Calculated properties

Crystal, Symmetry, System, Functional, Result, measured
MnFe, Pm-3m, -, LDA, a-axis lattice constant 2.741 Å; calculated density 8.929 g/cm³; mean nearest-neighbour distance 2.374 Å, -
CrAlO2Cl2, "Pmm2, orthorhombic", +3% strain applied along the [010] axis, rev-vdW-DF2, a-axis lattice constant 3.140 Å; length of lattice vector b 3.884 Å; lattice constant c 7.686 Å; calculated density 3.222 g/cm³; mean nearest-neighbour distance 2.083 Å; shortest Cl–neighbor distance in the first coordination shell 2.311 Å, -
iron cobalt nickel boride Fe2CoNiB4, "Pm, monoclinic", -1% (100) biaxial strain, PBEsol, a-axis lattice constant 3.975 Å; length of lattice vector b 2.956 Å; lattice constant c 5.155 Å; calculated density 7.472 g/cm³; mean nearest-neighbour distance 1.944 Å; shortest Co–neighbor distance in the first coordination shell 2.071 Å, -
tetragonal lead titanate, "P4mm, tetragonal", +1.5% strain applied along the [110] axis, PBEsol, a-axis lattice constant 3.907 Å; calculated density 8.029 g/cm³; mean nearest-neighbour distance 2.008 Å; shortest Ti–neighbor distance in the first coordination shell 1.783 Å; longest center-to-vertex distance in the Ti coordination polyhedron 1.977 Å, "unstrained PbTiO3 (macedonite, tetragonal, P4mm): density = 7.82 g/cm³ (natural mineral); unstrained PbTiO3 (tetragonal perovskite (E2_1), P4mm): a = 3.9, c = 4.14 Å"
tantalum tungsten nitride TaW3N4, "Amm2, orthorhombic", -, PBE, a-axis lattice constant 2.893 Å; length of lattice vector b 5.803 Å; lattice constant c 10.02 Å; calculated density 15.57 g/cm³; mean nearest-neighbour distance 2.205 Å; shortest N–neighbor distance in the first coordination shell 2.200 Å, -
zirconium titanium silicide ZrTiSi2, "Pmc2_1, orthorhombic", -2% strain applied along the [100] axis, LDA, a-axis lattice constant 3.604 Å; length of lattice vector b 5.126 Å; lattice constant c 6.761 Å; calculated density 5.191 g/cm³; mean nearest-neighbour distance 2.501 Å; shortest Zr–neighbor distance in the first coordination shell 2.612 Å, -
gallium yttrium arsenide GaY2As3, "Cmcm, orthorhombic", under 6 GPa pressure, PBE, a-axis lattice constant 4.308 Å; length of lattice vector b 25.19 Å; lattice constant c 5.666 Å; calculated density 5.101 g/cm³; mean nearest-neighbour distance 2.584 Å; Y-site bond length averaged over the 5 nearest neighbours 2.776 Å, -
SnCd3Se2Te2, "P4mm, tetragonal", +0.8% strain applied along the [110] axis, rev-vdW-DF2, a-axis lattice constant 4.238 Å; lattice constant c 11.91 Å; calculated density 6.749 g/cm³; mean nearest-neighbour distance 2.883 Å; shortest Se–neighbor distance in the first coordination shell 2.824 Å; longest center-to-vertex distance in the Se coordination polyhedron 3.012 Å, -
beta-Ge3N4, P63/m, +1% biaxial strain in the (0001) plane, PBEsol, a-axis lattice constant 8.137 Å; lattice constant c 3.071 Å; calculated density 5.166 g/cm³; mean nearest-neighbour distance 1.845 Å; shortest Ge–neighbor distance in the first coordination shell 1.844 Å; longest center-to-vertex distance in the Ge coordination polyhedron 1.862 Å, "unstrained Ge3N4 (rhombohedral, R-3): density = 5.25 g/cm³ (pycnometry); unstrained Ge3N4 (β, P63/m): a = 8.032, c = 3.078 Å"
WSSe, -, sheet, PBEsol, a-axis lattice constant 3.208 Å; length of lattice vector b 5.549 Å; mean nearest-neighbour distance 2.438 Å; separation of the outermost nuclei along the surface normal 3.383 Å, -
gallium aluminum arsenide GaAlAs2, "P3m1, trigonal", "ordering with P3m1 symmetry, 50% of pairs unlike", PBEsol, a-axis lattice constant 4.011 Å; lattice constant c 19.81 Å; calculated density 4.451 g/cm³; mean nearest-neighbour distance 2.460 Å, -
GaB3As2Sb2, "P3m1, trigonal", +0.8% strain applied along the [0001] axis, PBEsol, a-axis lattice constant 3.669 Å; lattice constant c 12.38 Å; calculated density 5.699 g/cm³; mean nearest-neighbour distance 2.183 Å; shortest As–neighbor distance in the first coordination shell 2.088 Å; longest center-to-vertex distance in the As coordination polyhedron 2.353 Å, -
Ge6TeSe5, Cm, +2.4% uniaxial strain along [001], PBEsol, a-axis lattice constant 6.855 Å; length of lattice vector b 11.88 Å; lattice constant c 7.021 Å; calculated density 5.886 g/cm³; mean nearest-neighbour distance 2.666 Å; shortest Te–neighbor distance in the first coordination shell 2.814 Å, -
HfZr3N4, C2/m, +1.2% uniaxial strain along [100], PBEsol, a-axis lattice constant 13.98 Å; length of lattice vector b 3.243 Å; lattice constant c 10.60 Å; calculated density 8.974 g/cm³; mean nearest-neighbour distance 2.252 Å; shortest Hf–neighbor distance in the first coordination shell 2.231 Å, -
monoclinic AlNbO4, C2/m, -2.4% uniaxial strain along [100], PBEsol, a-axis lattice constant 11.86 Å; length of lattice vector b 3.795 Å; lattice constant c 6.493 Å; calculated density 4.378 g/cm³; mean nearest-neighbour distance 1.847 Å; shortest Nb–neighbor distance in the first coordination shell 1.795 Å, "AlNbO4 (C2/m): a = 12.156, b = 3.735, c = 6.489 Å (X-ray powder diffraction, on the paper's own axes)"
Pt3Ni3GeSi2, "I-4m2, tetragonal", -0.75% (001) biaxial strain, PBEsol, a-axis lattice constant 3.748 Å; lattice constant c 18.08 Å; calculated density 11.64 g/cm³; mean nearest-neighbour distance 2.371 Å; shortest Si–neighbor distance in the first coordination shell 2.342 Å; longest center-to-vertex distance in the Si coordination polyhedron 2.382 Å, -
MgZn3O4, P3m1, -0.5% biaxial strain in the (0001) plane, r2SCAN, a-axis lattice constant 3.235 Å; lattice constant c 10.42 Å; calculated density 5.002 g/cm³; mean nearest-neighbour distance 1.969 Å; shortest Zn–neighbor distance in the first coordination shell 1.970 Å; longest center-to-vertex distance in the Zn coordination polyhedron 1.984 Å, -
NaCrP2O7, P21, -, PBE+U, a-axis lattice constant 4.872 Å; length of lattice vector b 8.150 Å; lattice constant c 7.142 Å; conventional unit-cell parameter β 106.8 deg, -
PdPt3Ge2Si2, Pm, -, PBE, a-axis lattice constant 5.798 Å; length of lattice vector b 3.628 Å; lattice constant c 6.114 Å; calculated density 11.53 g/cm³; mean nearest-neighbour distance 2.478 Å; conventional unit-cell parameter β 90.08 deg, -
Hg2PI, R3m, +1.2% uniaxial strain along [11-20], PBE+D3(BJ), a-axis lattice constant 4.362 Å; lattice constant c 22.98 Å; calculated density 7.287 g/cm³; mean nearest-neighbour distance 2.611 Å; shortest Hg–neighbor distance in the first coordination shell 2.443 Å; longest center-to-vertex distance in the Hg coordination polyhedron 2.542 Å, -
OsSbS, "P2_1/c, monoclinic", +1.5% strain applied along the [100] axis, PBEsol, a-axis lattice constant 6.305 Å; length of lattice vector b 6.113 Å; lattice constant c 6.223 Å; calculated density 10.29 g/cm³; mean nearest-neighbour distance 2.432 Å; shortest Os–neighbor distance in the first coordination shell 2.338 Å, "unstrained OsSbS (arsenopyrite type, P21/c): density = 10.35 g/cm³ (298 K, X-ray density)"
Mn-Fe-Pd-Ni compound Mn2Fe2PdNi3, "Pmmm, orthorhombic", -0.75% strain applied along the [010] axis, PBE, a-axis lattice constant 3.553 Å; length of lattice vector b 3.747 Å; lattice constant c 7.481 Å; calculated density 8.403 g/cm³; mean nearest-neighbour distance 2.542 Å; shortest Ni–neighbor distance in the first coordination shell 2.517 Å, -
hafnium titanium silicide Hf3Ti5Si8, "Pmm2, orthorhombic", under 5 GPa pressure, r2SCAN, a-axis lattice constant 3.630 Å; length of lattice vector b 7.442 Å; lattice constant c 9.038 Å; calculated density 6.797 g/cm³; mean nearest-neighbour distance 2.589 Å; shortest Hf–neighbor distance in the first coordination shell 2.689 Å, -
BST50, "P4/mmm, tetragonal", +1.6% strain applied along the [001] axis, PBE, a-axis lattice constant 3.968 Å; lattice constant c 8.091 Å; calculated density 5.431 g/cm³; mean nearest-neighbour distance 2.152 Å; shortest Ti–neighbor distance in the first coordination shell 1.976 Å; longest center-to-vertex distance in the Ti coordination polyhedron 2.069 Å, -